First-principles data

compound & space group & system & experimental value & functional & remark & highest-frequency Γ mode without LO–TO splitting [cm^-1] \\
\hline
zirconium ditelluride & P-3m1, trigonal & - & - & PBE+D3(BJ) & without LO-TO splitting & 224 \\
ordered Ga0.5Al0.5P & R3m, rhombohedral & - & - & PBEsol & without LO-TO splitting & 438 \\
ordered K0.5Na0.5F & R-3m, rhombohedral & +2.25% [11-20]/[0001] shear strain & - & PBEsol & without LO-TO splitting & 284 \\
PtCoSi2Ge2 & R-3m, rhombohedral & - & - & PET-OMat-S (machine-learned potential) & without LO-TO splitting & 298 \\
ruthenium metal & - & - & - & PBEsol & without LO-TO splitting & 268 \\
AgAu2Sb2 & I4/mmm & - & - & PET-MAD-S 1.6 (machine-learned potential) & without LO-TO splitting & 159 \\
ordered Mg0.5Zn0.5Se & P3m1, trigonal & - & - & PBE & without LO-TO splitting & 311 \\
rutile hafnia & P42/mnm, tetragonal & - & HfO2 (P21/c): highest zone-centre phonon 773 cm⁻¹ (Raman scattering) & PBE & without LO-TO splitting & 778 \\
cesium tin(IV) bromide & Fm-3m, cubic & with the lattice vectors of Cs2SnI6 & - & r²SCAN+SOC & without LO-TO splitting & 199 \\
CuNi2Ti & Fm-3m, cubic & - & - & PBEsol & without LO-TO splitting & 266 \\
SnAu3 & Fm-3m, cubic & - & - & PET-OMat-S (machine-learned potential) & without LO-TO splitting & 96 \\
B1 hafnium mononitride & - & - & - & MS2 & without LO-TO splitting & 510 \\
MgPd & P4/mmm, tetragonal & - & - & PBEsol & without LO-TO splitting & 258 \\
Sn2Au5Ag & Pm, monoclinic & - & - & MACE-MPA-0 (machine-learned potential) & doubtful: it relaxed to a cell whose proportions differ from the given one's by over 8%; without LO-TO splitting & 129 \\
AlBiSc2O6 & R3, rhombohedral & - & - & SevenNet-l3i5 (machine-learned potential) & without LO-TO splitting & 646 \\
ordered W0.5Mo0.5Se2 & P-6m2, hexagonal & biaxially strained by -0.8% in the (0001) plane & - & PBE+D3(BJ) & without LO-TO splitting & 351 \\
MnKI3 & P63/mmc, hexagonal & - & - & SevenNet-l3i5 (machine-learned potential) & without LO-TO splitting & 166 \\
HfSc3N4 & Pm-3m & +3% uniaxial strain along [001] & - & MACE-MPA-0 (machine-learned potential) & without LO-TO splitting & 505 \\
Sn8AuPd & C222, orthorhombic & - & - & PET-OMat-S (machine-learned potential) & without LO-TO splitting & 148 \\
cinnabar mercuric telluride & - & - & HgTe (zinc blende, F-43m): highest zone-centre phonon 116 cm⁻¹ (film, 1.5 K, resonant Raman scattering) & PET-OMAD-S (machine-learned potential) & without LO-TO splitting & 169 \\
hcp yttrium & P63/mmc, hexagonal & -1.5% axial strain in the [11-20] direction & - & PBEsol & without LO-TO splitting & 149 \\
L12 Pt3Mn & - & - & - & MACE-MPA-0 (machine-learned potential) & without LO-TO splitting & 188 \\
CrMoO6 & Pm, monoclinic & - & - & PET-OMAD-S+D3(BJ) (machine-learned potential) & without LO-TO splitting & 1041 \\
Bi4MnHfCa2 & P-4m2, tetragonal & - & - & SevenNet-0 (machine-learned potential) & without LO-TO splitting & 115 \\